Simulation summary

With PBEsol, we obtain for rhombohedral VTa2C2 [R-3m] a resistivity times mean free path, ρλ (along c) of 10.47 10⁻¹⁶ Ω m². Calculations on monoclinic MgHg2STe2 [Cm] with r2SCAN (remark: doubtful) yield a mean lattice thermal conductivity at 300 K of 0.663 W/(m K) and a mean lattice thermal conductivity at 300 K with a single isotope of each element of 0.666 W/(m K). Calculations on cubic CaTe [F-43m] (1.5 GPa) with QSGW yield a theoretical band gap of 5.1 eV. Measurements on CaTe (Fm-3m) at ambient pressure find an optical gap of 4.1 eV. Calculations on In2CF2 [P-3m1] with LDA yield a shear modulus (Hill average) of 58.52 GPa, a Young's modulus (Hill average) of 153.8 GPa, an elastic constant C11 of 222.7 GPa, an elastic constant C12 of 85.22 GPa, an elastic constant C13 of 109.8 GPa and an elastic constant C33 of 182.9 GPa. Calculations on MgZnSe2 [R3m] with PBEsol yield an elastic constant C13 of 35.96 GPa, an elastic constant C33 of 97.32 GPa, an elastic constant C44 of 15.81 GPa, a Poisson's ratio (Hill average) of 0.340, a longitudinal speed of sound in a polycrystal of 4.387 km/s and a transverse speed of sound in a polycrystal of 2.158 km/s. With r2SCAN+D3(BJ), we obtain for CdI2-type HfSe2 ([0001] axis strained uniaxially by -2%) an energy relative to the unstrained cell of 1.386 meV/atom and a uniaxial stress, positive in tension of -0.848 GPa. With PBEsol, we obtain for tetragonal BiZnBaF [P4/nmm] an energy of formation of -1.7 eV/atom. With GFN1-xTB (tight binding), we obtain for SnC5Si2 [I-4] a bulk modulus of 242 GPa. Calculations on trigonal PtSnTiSe6 [P3m1] with rev-vdW-DF2 yield a volume of 24 Å³/atom. With MACE-MPA-0 (machine-learned potential), we obtain for K2CaTa2O7 [I4/mmm] a bulk modulus of 100 GPa. Calculations on trigonal ordered Cd0.5Hg0.5Se0.5Te0.5 [P3m1] with PET-OMat-S (machine-learned potential) yield an elastic constant C44 of 11.99 GPa, a Poisson's ratio (Hill average) of 0.338, a longitudinal speed of sound in a polycrystal of 2.935 km/s, a transverse speed of sound in a polycrystal of 1.451 km/s and an elastic Debye temperature of 150.4 K. Calculations on trigonal In4Al2PBi5 [P3m1] with PBEsol yield a shear modulus (Hill average) of 16.82 GPa, a Young's modulus (Hill average) of 44.33 GPa, an elastic constant C11 of 62.79 GPa, an elastic constant C12 of 30.91 GPa, an elastic constant C13 of 24.21 GPa and an elastic constant C33 of 81.10 GPa. Calculations on tetragonal LaAsO4 [I41/a] with WC yield a volume of 13 Å³/atom. Calculations on cubic InVF3 [Pm-3m] (biaxial ε∥ = -3%, (111) plane) with PBEsol+SOC yield a largest spin moment on one atom of 2.580 μB and a largest orbital moment on one atom, in size of 0.037 μB. Calculations on bismuthinite (Bi2S3) (strained +3.6% in shear between [010] and [100]) with optB86b-vdW yield a theoretical smallest direct gap of 1.431 eV. Experiment gives Bi2S3 (Pnma) a smallest direct gap of 1.7 eV (electrodeposited film). Calculations on orthorhombic Zr3Li [Cmcm] with GAM yield a density of states within about 0.2 eV of the Fermi level of 1.185 states/eV per atom.